Computed values

SrAuO2 [No. 123]; r2SCAN; bulk modulus K: 112 GPa
Ti2V2C3N [No. 166]; HSE06; bulk modulus K: 319 GPa
SnSe [No. 186]; rev-vdW-DF2; bulk modulus K: 28 GPa [measured: SnSe (Pnma): bulk modulus = 31 GPa (isothermal)]
BaYLiTe3 [P21/m]; MACE-MPA-0 (machine-learned potential); bulk modulus K: 30 GPa
Au2ZnIn3 [No. 224]; PBEsol; bulk modulus K: 81 GPa
WIrNi2 [No. 139]; PBEsol; bulk modulus K: 303 GPa
La6InGe2 [No. 189]; PBEsol; bulk modulus K: 52 GPa
HfSi [Fm-3m]; PBEsol; bulk modulus K: 128 GPa
GaBN2 [No. 156]; PBEsol; bulk modulus K: 246 GPa
HfIrSi [No. 62]; PBEsol; bulk modulus K: 228 GPa
Hf3Sn [No. 194]; MACE-MPA-0 (machine-learned potential) (remark: doubtful: the cell is unstable against strain in DFT); bulk modulus K: 114 GPa
Cd3MgS3Se [No. 123]; PET-MAD-S 1.6 (machine-learned potential); bulk modulus K: 77 GPa
Sc2YS [No. 166]; SevenNet-l3i5 (machine-learned potential); bulk modulus K: 55 GPa
ZnTiGa2 [P4/mmm]; r2SCAN; bulk modulus K: 117 GPa
GaVS4 [Pnc2]; PET-OMAD-S (machine-learned potential); bulk modulus K: 75 GPa
LaPtSbO6 [No. 163]; SevenNet-0 (machine-learned potential); bulk modulus K: 121 GPa
CaZrO3 [P4/mbm]; rigid-ion Morse (force field); bulk modulus K: 178 GPa [measured: CaZrO3 (GdFeO3-type perovskite, Pnma): bulk modulus = 154 GPa (isothermal, from high-pressure compression)]
Rh2GeAs [No. 26]; MACE-MPA-0 (machine-learned potential); bulk modulus K: 155 GPa
KInBr3 [No. 148]; PBEsol; bulk modulus K: 17 GPa
Mn6S4SeTe [No. 8]; PET-OMat-S (machine-learned potential) (remark: not the ground state); bulk modulus K: 41 GPa
Mg2Sc2Ti [No. 139]; PET-OMAD-S (machine-learned potential) (remark: doubtful: it relaxed to a cell whose proportions differ from the given one's by over 8%); bulk modulus K: 50 GPa
GaS2 [P-1]; rev-vdW-DF2; bulk modulus K: 23 GPa
Nb2Pd7 [C2/m]; PET-OMat-S (machine-learned potential); bulk modulus K: 176 GPa
Nb2RuTi3 [No. 194]; PET-OMat-S (machine-learned potential); bulk modulus K: 159 GPa